With r²SCAN, we obtain for NaCl-type CdS a cell volume per atom of 20.3 Å³/atom. In the lab, CdS (F-43m) shows a volume of 24.81 Å³/atom (diffraction).

With PET-OMAD-S (machine-learned potential), we obtain for C54 TiGe2 (space group Fddd) a cell volume per atom of 15.5 Å³/atom. When it is measured, the volume is 15.97 Å³/atom (diffraction).

With BEEF-vdW, we obtain for YHoGa4 (space group No. 216) (periodic 1/1 multilayer) a cell volume per atom of 20.2 Å³/atom.

With r²SCAN, we obtain for BeHgSiGeAs4 (space group No. 3) (periodic 2/2 multilayer) a cell volume per atom of 21.9 Å³/atom.

Calculations on HfPd2Cu (space group No. 123) with TM yield a cell volume per atom of 15.2 Å³/atom.

With GGA-PBEsol, we obtain for RuWO4 (space group No. 65) (periodic 1/1 multilayer) a cell volume per atom of 10.8 Å³/atom.

With GGA-PBEsol, we obtain for BaPt2CuAgAu (space group No. 28) (periodic 2/2 multilayer) a cell volume per atom of 19.3 Å³/atom.

Calculations on Sc2Ru3Co (space group No. 166) with r²SCAN yield a cell volume per atom of 15.5 Å³/atom.

With PET-MAD-S 1.6 (machine-learned potential), we obtain for HgCu2SbSe4 (space group No. 121) a cell volume per atom of 25.4 Å³/atom.

With AM05, we obtain for Ga2S2Te (space group No. 109) a cell volume per atom of 25.7 Å³/atom.

With r²SCAN, we obtain for Fe2Ni5Pd5 (space group No. 51) (periodic 2/2 multilayer) a cell volume per atom of 12.8 Å³/atom.

Calculations on Cu4TiGeSe3S3 (space group No. 8) (periodic 2/2 multilayer) with PET-MAD-S 1.6 (machine-learned potential) yield a cell volume per atom of 19.9 Å³/atom.